DFT results

1. KNbSe2 [P63/mmc, hexagonal]: HSE06 with spin-orbit coupling where it matters, at 300 K density of states effective mass for electrons mde with the HSE06 hybrid functional 3.17 m_0
2. MgB2O4 [R-3]: DFT (r2SCAN) incompressibility 201 GPa
3. zirconium difluoride [P-1, triclinic]: DFT (r2SCAN) mean atomic volume 13.8 Å^3/atom
4. La4O4(O2)3 [C2/m, monoclinic]: r2SCAN+rVV10 mean atomic volume 14.8 Å^3/atom
5. Y4BiSe3 [Pm-3m]: r2SCAN+rVV10 calculated energy gap 0.00 eV
6. Zn4TeO7 [F-43m]: hybrid DFT (HSE06) calculated smallest direct gap 1.56 eV, calculated band-gap energy (incl. SOC) 1.52 eV
7. CdBe2Te3 [Cmc21, orthorhombic]: r2SCAN+rVV10 ΔHf -0.46 eV/atom
8. Li2SnS2 [P-3m1]: hybrid DFT (HSE06) calculated smallest direct gap 1.96 eV, calculated band-gap energy (incl. SOC) 1.92 eV
9. LiCu2O3 [Immm]: r2SCAN+U+rVV10 largest site-resolved magnetic moment 0.80 Bohr magnetons, net magnetization 0.00 T, abs((N_↑ − N_↓)/(N_↑ + N_↓)) at EF 0.00 %, ferromagnetic stabilization energy relative to the lowest competing magnetic order -107 meV per magnetic atom
10. Zn4As8O7 [P3, trigonal], carriers: electrons: hybrid DFT (HSE06) minimum eigenvalue of the electron effective mass tensor at the HSE06 level 0.23 m_0, assured DOS mass md* for electrons from HSE06 1.28 m_0, HSE06 conduction-band complexity factor 6.9, assured electron complexity factor (HSE06) 6.9, smallest HSE06-calculated vertical energy difference between the electron band and the next band near the CB edge 0.49 eV, minimum vertical separation between the two lowest conduction bands near the CBM (HSE06, up to 5 eV) 0.49 eV
11. BaSe2 [C2/c]: r2SCAN+rVV10 mean atomic volume 33.0 Å^3/atom; vs measured: volume 33.10 Å³/atom (diffraction)
12. ordered In0.5Ga0.5F3 [Fm-3m, cubic]: DFT (r2SCAN) mean atomic volume 15.4 Å^3/atom
13. monoclinic strontium metaniobate(011): DFT (r2SCAN) surface energy σ 0.97 J/m²
14. Ca3LaInO4 [I4mm, tetragonal]: DFT (r2SCAN) mean atomic volume 16.2 Å^3/atom
15. 2H-AuAlO2(10-10) [P63/mmc, hexagonal]: DFT (r2SCAN) surface energy σ 1.06 J/m²
16. BaPbLa2Ga2O8 [P21, monoclinic]: hybrid DFT (HSE06) calculated energy gap 4.96 eV
17. Sc6As5Se [C2/m, monoclinic]: DFT (r2SCAN) incompressibility 92 GPa
18. ordered Hg0.25Zn0.75Se(010) [Pmn21, orthorhombic]: r2SCAN+rVV10 VBM depth below vacuum 5.82 eV
19. CsInHf7O16(100) [P1, triclinic]: DFT (r2SCAN) surface energy σ 0.83 J/m²
20. Fe2Si3 [P-4c2, tetragonal]: DFT (r2SCAN) largest site-resolved magnetic moment 0.56 Bohr magnetons, net magnetization 0.00 T
21. PtTl2 [Fm-3m]: DFT (r2SCAN) ΔHf -0.12 eV/atom
22. SiC3 [C2/m, monoclinic]: DFT (r2SCAN) mass per unit volume 1.60 g cm⁻³, E_compound − E_competing phases 807 meV per atom, cohesive energy 6.22 eV/atom
23. KVCl6 [C2/c]: a fit to the RPA's screening (on r2SCAN's bands) range-separation parameter μ 1.22 Å⁻¹
24. Gd3AsO3 [C2/m]: DFT (r2SCAN) magnetic moment 0.00 Bohr magnetons per atom
25. YCu2ScTe4 [P2/m, monoclinic]: r2SCAN+rVV10 mass per unit volume 5.98 g cm⁻³, E_compound − E_competing phases 29 meV per atom, cohesive energy 4.33 eV/atom
26. ilmenite-type zinc metatitanate: hybrid DFT (HSE06) mean atomic volume 10.3 Å^3/atom
27. BaTh2GeNb2O12 [C2/c, monoclinic]: DFT (r2SCAN) G 51 GPa, Young's modulus 136 GPa
28. Ti2GeN [P63/mmc, hexagonal], spin-orbit: if heavy: phonons alone in r2SCAN, at 300 K resistivity due to phonon scattering at 300 K, calculated with the r2SCAN functional and any correction for spin-orbit interaction 19.23 μΩ cm, conduction-electron mean free path at 300 K calculated with r2SCAN plus any correction for spin-orbit interaction 5.7 nm
29. HfTaC2 [P4/mmm]: DFT (r2SCAN) calculated energy gap 0.00 eV
30. YOsSi3 [I4mm, tetragonal]: DFT (PBEsol) ΔHf -0.66 eV/atom
31. Re2C [P63/mmc, hexagonal]: DFT (r2SCAN) incompressibility 425 GPa; vs measured: bulk modulus 375 GPa (single crystal, single-crystal XRD under compression)
32. Cu9Al3Ge [P-43m]: DFT (PBEsol) mean atomic volume 12.4 Å^3/atom